Within r2SCAN+D3(BJ), PtS$_{6}$VZr in P3m1, #156 (constrained to the HfZrPtS$_{6}$ lattice) is found to have a net magnetization of 0.11 μB/atom.

Ti2SnS5Te in P1 was studied in r2SCAN+SOC (remark: doubtful: it includes the strain energy of another functional's geometry), where its ΔE$_{f}$ equals -1.02 eV per atom.

Co$_{2}$Mg$_{6}$Ni$_{3}$Rh in Immm, #71 ((001) plane strained biaxially by +2%) was studied in DFT-PBEsol, where its D(E) averaged from about 0.4 eV below to about 0.4 eV above E$_{F}$ equals 0.965 states/eV per atom, its strain energy equals 7.000 meV per atom and its avg. in-plane stress (+ = tension) equals 3.942 GPa.

orthorhombic CsSnBr3 in Pnma was studied in PET-OMAD-S+D3(BJ) (machine-learned potential), where its ΔE$_{f}$ equals -1.49 eV per atom.

Within DFT-PBEsol, Ga$_{4}$InP$_{2}$Sb$_{3}$ in R3m, #160 (under 1 GPa) is found to have a lowest zone-centre optic mode frequency (negative when imaginary) of 32.37 cm^-1.

KH$_{3}$N$_{3}$C$_{3}$O$_{3}$Cl in R3m, #160 was studied in DFT (r2SCAN), where its ΔE$_{f}$ equals -0.89 eV per atom.

Ga$_{3}$LaZn in I$\bar{4}$m2, #119 was studied in DFT (r2SCAN), where its D(E) averaged from about 0.2 eV below to about 0.2 eV above E$_{F}$ equals 0.238 states/eV per atom, its intraband plasma frequency ω$_{p}$ (isotropic average) equals 3.769 eV, its unscreened plasma energy in the basal plane equals 4.183 eV, its unscreened plasma frequency along c equals 2.761 eV, its directionally averaged resistivity–mean free path product equals 25.57 10⁻¹⁶ Ω m² and its ab-plane ρ × λ equals 21.84 10⁻¹⁶ Ω m².

Within PET-MAD-S 1.6 (machine-learned potential), HfPd in Cmcm, #63 is found to have a lowest zone-centre optic mode frequency (negative when imaginary) of 99.74 cm^-1.

Ir$_{3}$O$_{8}$W in Immm, #71 was studied in TPSS (remark: doubtful: it includes the strain energy of another functional's geometry), where its ΔE$_{f}$ equals -1.04 eV per atom.

Within DFT-PBEsol, Nb$_{4}$Pt in I4/m, #87 is found to have a bulk modulus B of 209 GPa.

SiCl$_{4}$ (silicon(IV) chloride) in I$\bar{4}$2m, #121 (constrained to the SiBr$_{4}$ lattice) was studied in r2SCAN+D3(BJ), where its lowest zone-centre optic mode frequency (negative when imaginary) equals 31.42 cm^-1.

Within PET-OMat-S (machine-learned potential), Cu$_{3}$Nb in I4/mmm, #139 is found to have a ΔE$_{f}$ of 0.10 eV per atom.

ordered AlP$_{0.6}$Sb$_{0.4}$ in R3m, #160 ((10$\bar{1}$0) plane strained biaxially by -3%) was studied in r2SCAN+D3(BJ), where its strain energy equals 21.15 meV per atom and its avg. in-plane stress (+ = tension) equals -4.887 GPa.

LaIr2Al2 in I4/mmm was studied in MACE-MPA-0 (machine-learned potential), where its modulus of rigidity (Hill average) equals 46.72 GPa, its modulus of elasticity (Hill average) equals 121.7 GPa, its elastic constant C$_{11}$ equals 176.2 GPa, its elastic constant C$_{12}$ equals 78.64 GPa, its elastic constant C$_{13}$ equals 69.88 GPa and its elastic constant C$_{33}$ equals 140.6 GPa.

Within OFR2, SrSbAsO6 in P312 is found to have an electron band mass of 0.41 m₀.

Sc3In2GaN6 in P2/m was studied in DFT (r2SCAN), where its ΔE$_{f}$ equals -1.05 eV per atom.

Within DFT-PBEsol, CdHe2SnF6 in Fm-3m is found to have an electron band mass of 0.46 m₀.

ScAlN2 in Pmc21 was studied in DFT-PBEsol, where its lowest zone-centre optic mode frequency (negative when imaginary) equals 123.0 cm^-1, its average lattice thermal conductivity at room temperature equals 36.07 W m⁻¹ K⁻¹ and its directionally averaged lattice thermal conductivity at room temperature without isotope scattering equals 36.07 W m⁻¹ K⁻¹.

epsilon-Ag$_{3}$Sn in Pmmn, #59 ([010] axis strained by +1.5%, remaining dimensions unchanged) was studied in PET-MAD-S 1.6 (machine-learned potential), where its lowest zone-centre optic mode frequency (negative when imaginary) equals 55.01 cm^-1.

Within DFT (LDA), CrB-type vanadium monoboride (-2.4% strain applied along the [010] axis) is found to have a D(E) averaged from about 0.2 eV below to about 0.2 eV above E$_{F}$ of 0.296 states/eV per atom and a ⟨v$_{F}$⟩ of 3.894 10⁵ m/s.

Within DFT (LDA), BiO$_{3}$Y in R$\bar{3}$, #148 (under 2 GPa) is found to have a calculated minimum direct energy gap of 2.568 eV. When BiO3Y (defective fluorite-type cubic, Fm-3m) is measured, the smallest direct gap is 3.6 eV (film, spectroscopic ellipsometry and optical transmission).

Within DFT (r2SCAN), Al$_{4}$BInP$_{6}$ in P3m1, #156 is found to have a direction-averaged hole mass m$_{h}$ (harmonic mean) of 0.338 m₀.

Within hybrid DFT (HSE06), O$_{4}$S$_{3}$Sc$_{4}$ in Amm2, #38 is found to have a Γ-point frequency of the computational cell's topmost phonon branch of 609.8 cm^-1.

Within SevenNet-0 (machine-learned potential), Al$_{2}$MoZn in I$\bar{4}$m2, #119 is found to have a bulk modulus B of 150 GPa.